{"compound": "monoclinic GaTe", "space_group": "C2/m", "method": "r2SCAN+D3", "remark": "the highest of several in any direction", "LO phonon frequency at Γ [1/cm]": 278}
{"compound": "TiBe12", "space_group": "I4/mmm", "method": "BLYP", "E_f [eV atom⁻¹]": -0.14}
{"compound": "cubic CZr", "method": "rev-vdW-DF2", "longitudinal sound speed [km/s]": 8.26, "transverse sound velocity [km/s]": 5.02, "T_Debye [K]": 703, "experiment": "longitudinal speed of sound = 8.24 km/s (298 K), Debye temperature = 649 K (NaCl type, calorimetric)"}
{"compound": "PrPt", "space_group": "Pnma", "method": "PBE", "unit-cell parameter a [Å]": 7.450, "lattice constant b [Å]": 4.633, "unit-cell edge length c [Å]": 5.788}
{"compound": "1T-Se2Zr", "space_group": "P-3m1", "method": "HSEsol", "E_f [eV atom⁻¹]": -1.56}
{"compound": "AsNaS2", "space_group": "P21/c", "system": "geometry optimized with r2SCAN", "method": "QSGW with the vertex", "computed minimum vertical gap between the valence and conduction bands [eV]": 2.70, "experiment": "band gap = 2.23 eV"}
{"compound": "filled skutterudite CeFe4P12", "method": "PBE", "magnetic moment per atom [Bohr magnetons per atom]": 0.00}
{"compound": "InO4V", "space_group": "Cmcm", "method": "r2SCANh", "effective isotropic shear modulus μ [GPa]": 47.0, "E_iso [GPa]": 120, "Poisson coefficient ν in the isotropic approximation": 0.280, "elastic constant C11 [GPa]": 225, "elastic constant C12 [GPa]": 72.0, "elastic constant C13 [GPa]": 80.7}
{"compound": "antifluorite Mg2Si", "method": "optB86b-vdW", "TO phonon frequency at Γ [1/cm]": 277, "experiment": "zone-centre TO phonon = 278 cm⁻¹ (infrared absorption maximum)"}
{"compound": "Li2BeF4", "space_group": "R-3", "method": "HSE06", "computed minimum vertical gap between the valence and conduction bands [eV]": 9.99}
{"compound": "pyrite-type S2Zn", "method": "MS2", "average volume per atom [Å^3/atom]": 17.3}
{"compound": "Magnéli phase O7V4", "method": "PBEsol", "longitudinal sound speed [km/s]": 8.37, "transverse sound velocity [km/s]": 4.31, "T_Debye [K]": 668, "experiment": "Debye temperature = 729 K"}
{"compound": "cubic Laves phase Rh2Sm", "method": "BLYP", "remark": "4f moments left out", "magnetic moment per atom [Bohr magnetons per atom]": 0.00, "experiment": "saturation moment per atom = 0.177 μB (cubic Laves)"}
{"compound": "grossite Al4CaO7", "method": "BEEF-vdW", "unit-cell parameter a [Å]": 12.966, "lattice constant b [Å]": 8.974, "unit-cell edge length c [Å]": 5.511, "angle β between lattice vectors a and c [°]": 105.68, "experiment": "a = 12.894, b = 8.89, c = 5.449 Å (powder, X-ray diffraction, on the paper's own axes)"}
{"compound": "W5B21", "space_group": "P63/m", "method": "r2SCAN+D4", "average volume per atom [Å^3/atom]": 8.4}
{"compound": "A15 IrTi3", "method": "vdW-DF-cx", "average volume per atom [Å^3/atom]": 15.2, "experiment": "volume = 15.64 Å³/atom (diffraction)"}